Computed values

MgO2 [Pa-3], -1.5% biaxial strain in the (001) plane | optB88-vdW | energy relative to the unstrained cell 4.403 meV/atom | mean in-plane stress, positive in tension -4.616 GPa
ZrHfCB [P4/mmm] | PET-OMAD-S (machine-learned potential) (remark: without LO-TO splitting) | highest zone-center phonon frequency 604 cm-1
CuNi<sub>3</sub> [P4/mmm] | r2SCAN | lowest optical phonon at the zone centre (negative if imaginary) 148.6 cm⁻¹
ScY<sub>4</sub> [I4/m] | r2SCAN | density of states within about 0.2 eV of the Fermi level 1.711 states/eV per atom | Drude plasma energy (mean over directions) 3.358 eV | Drude plasma energy (in the basal plane) 3.173 eV | Drude plasma energy (along c) 3.699 eV | resistivity times mean free path, ρλ (mean over directions) 12.75 10⁻¹⁶ Ω m² | resistivity times mean free path, ρλ (in the basal plane) 14.23 10⁻¹⁶ Ω m²
ZrLiCsBr<sub>4</sub>Cl<sub>2</sub> [C2] | r2SCAN | mean distance from the Zr site to its 6 nearest neighbours 2.586 Å
Ba2Zn4AlGaSn2 [Amm2] | r²SCAN+rVV10 | volume 23.5 Å³/atom
BiMg<sub>2</sub>Sr<sub>4</sub>AsSb<sub>2</sub> [Pm] | PBEsol | mean electron effective mass 0.35 m_e
Mg3Zn3S2Se4 [Cm], -1% uniaxial strain along [010] | LDA | calculated band gap 1.69 eV
Cd<sub>2</sub>Be<sub>2</sub>SeTe<sub>3</sub> [Fmm2] | PET-OMAD-S (machine-learned potential) | volume 26.2 Å³/atom
stannite Cu2HgGeS4 [I-42m], -2.25% uniaxial strain along [110] | PBEsol | volume 19.3 Å³/atom; vs observed: unstrained Cu2HgGeS4 (I-42m): volume 19.84 Å³/atom (diffraction)
Be<sub>7</sub>MgS<sub>5</sub>Se<sub>3</sub> [P3m1] | PBEsol | formation energy -0.99 eV/atom
Cu<sub>2</sub>Ni<sub>3</sub>Y [P6/mmm] | r²SCAN+rVV10 | volume 13.5 Å³/atom
RuIrW<sub>2</sub> [I4/mmm], at the lattice parameters of W<sub>2</sub>IrCo | AM05 | density of states within about 0.2 eV of the Fermi level 0.715 states/eV per atom | mean Fermi velocity 6.566 10⁵ m/s
antifluorite K<sub>2</sub>Te, uniaxial [001] strain of +3% | HSE06 | volume 46.5 Å³/atom; vs observed: unstrained K2Te (Fm-3m): volume 45.15 Å³/atom (diffraction)
Ru<sub>3</sub>LuB [Pm-3m], at the lattice parameters of HfRu<sub>3</sub>B | PBEsol+DMFT | largest lasting moment of a d shell in the paramagnet 0.182 μB | largest instantaneous moment of a d shell 1.488 μB | mass enhancement of the quasiparticles 1.211
SnCu<sub>2</sub>MgTe<sub>4</sub> [I-42m] | r2SCAN | hole mass (harmonic mean over directions) 0.167 m_e
Lu<sub>2</sub>S [P6<sub>3</sub>mc] | SevenNet-l3i5 (machine-learned potential) (remark: without LO-TO splitting) | highest zone-center phonon frequency 216 cm-1
ordered Si<sub>0.5</sub>Ge<sub>0.25</sub>Sn<sub>0.25</sub> [R3m], +2.4% equibiaxial strain in (0001) | AM05 | density of states within about 0.2 eV of the Fermi level 0.035 states/eV per atom
Cr<sub>4</sub>N [Cmmm] | PBEsol (remark: doubtful: it relaxed to a cell whose proportions differ from the given one's by over 8%; without LO-TO splitting) | highest zone-center phonon frequency 659 cm-1
ordered NbSe<sub>0.75</sub>S<sub>0.25</sub> [P-6m2] | PET-OMAD-S (machine-learned potential) | bulk modulus 153 GPa
Sr<sub>2</sub>Ba<sub>2</sub>AsSbBr<sub>2</sub> [P2/m] | B1WC | calculated band gap 1.59 eV
AlZnBO<sub>4</sub> [I-4], +0.8% equibiaxial strain in (001) | HSE06 | calculated smallest direct gap 6.272 eV
LiPdBa<sub>2</sub> [R3m], at the lattice parameters of Ba<sub>2</sub>NiLi | HSE06 | density of states within about 0.2 eV of the Fermi level 0.899 states/eV per atom | mean Fermi velocity 2.913 10⁵ m/s
Au<sub>2</sub>YSi<sub>2</sub> [I4/mmm] | PET-OMat-S (machine-learned potential) | formation energy -0.59 eV/atom